DFT results

vdW-DF3-opt2 run on La2InCuSi2 (space group P-6m2, hexagonal), cell parameters taken from La2AgCuSi2 finished: N(E) within ~0.2 eV of EF = 0.727 states/eV per atom
HSE06 hybrid DFT run on Al3As2Sb (space group P3m1) finished: electron effective mass = 0.32 mₑ
r2SCAN meta-GGA run on Hf2N2S (space group Immm, orthorhombic) (remark: doubtful: two programs disagree under PBEsol) finished: average lattice thermal conductivity at room temperature = 17.66 W/mK, mean κ_lat of the monoisotopic crystal at room temperature = 17.86 W/mK
r2SCAN+D3(BJ)-ATM run on GaVO4 (space group Fd-3m) finished: lowest optical-branch frequency at the BZ center (negative for an imaginary mode) = 118.0 1/cm, average ε∞ = 4.393, n∞ (orientational average) = 2.096, optical birefringence (extraordinary minus ordinary) = 0.000
r2SCAN meta-GGA run on Cu2GeTe3 (copper germanium telluride) (space group Imm2, orthorhombic) finished: ΔHf = -0.12 eV per atom [measured: Cu2GeTe3 (phase not stated): formation enthalpy -92 kJ/mol, or -0.159 eV/atom (298 K, EMF)]
r2SCAN+SOC run on Mo4Ru (space group I4/m) finished: calculated electronic band gap = 0.00 eV
PBEsol+U+D4 run on BaMgOS (space group P63mc, hexagonal) finished: elastic constant C13 = 44.73 GPa, elastic constant C33 = 78.33 GPa, elastic constant C44 = 31.07 GPa, polycrystalline Poisson's ratio ν (Hill average) = 0.317, polycrystalline longitudinal sound velocity = 4.840 km s⁻¹, transverse wave speed cT in a polycrystalline solid = 2.506 km s⁻¹
HSE06 hybrid DFT run on Sr2CaMoO6 (space group C2/m, monoclinic) finished: calculated density = 4.915 g/cm^3, average nearest-neighbour interatomic distance = 2.062 angstrom, a = 9.932 angstrom, unit cell dimension b = 5.776 angstrom, cell length c = 5.832 angstrom, lattice angle β of the conventional cell = 124.7 degrees
BLYP run on Na2In3Cl5 (space group C2/m, monoclinic) finished: ΔHf = -1.57 eV per atom
DFT (PBEsol) run on kesterite Cu2ZnSnSe4 (space group I-4), at 1.5 GPa finished: average volume per atom = 22.2 Å³ per atom [measured: Cu2ZnSnSe4 (I-42m) at ambient pressure: volume 22.93 Å³/atom (diffraction)]
HSE06+D3(BJ) run on WO2 (tungsten(IV) oxide) (space group R3m, rhombohedral) finished: calculated direct band gap = 2.343 eV
DFT (PBEsol) run on TiNbCo2NiAl (space group C2/m, monoclinic) (remark: doubtful: the cell and its end members may not have kept one structure) finished: energy of mixing ΔE_mix (reference states: Ti2Co2NiAl and Nb2Co2NiAl, both in space group Cmmm) = 27.25 meV atom⁻¹
r2SCAN meta-GGA run on alpha-cristobalite silicon(IV) oxide, +2% isotropic strain within the (110) plane finished: strain-induced change in total energy = 1.535 meV atom⁻¹, average of the two in-plane principal stresses (tension taken as positive) = 0.830 GPa
r2SCAN meta-GGA run on InGaPSb (space group Pmm2, orthorhombic) finished: calculated electronic band gap = 0.25 eV
r2SCAN+rVV10 run on 2H-tungsten(IV) selenide (space group P63/mmc, hexagonal), at a pressure of 4.5 GPa finished: calculated electronic band gap = 0.87 eV [measured: WSe2 (2H, P63/mmc) at ambient pressure: band gap 1.2 eV (bulk, indirect)]
r2SCAN meta-GGA run on TaPt (space group Cmcm, orthorhombic), +3% biaxial strain in (010), no Poisson relaxation finished: lowest optical-branch frequency at the BZ center (negative for an imaginary mode) = 70.91 1/cm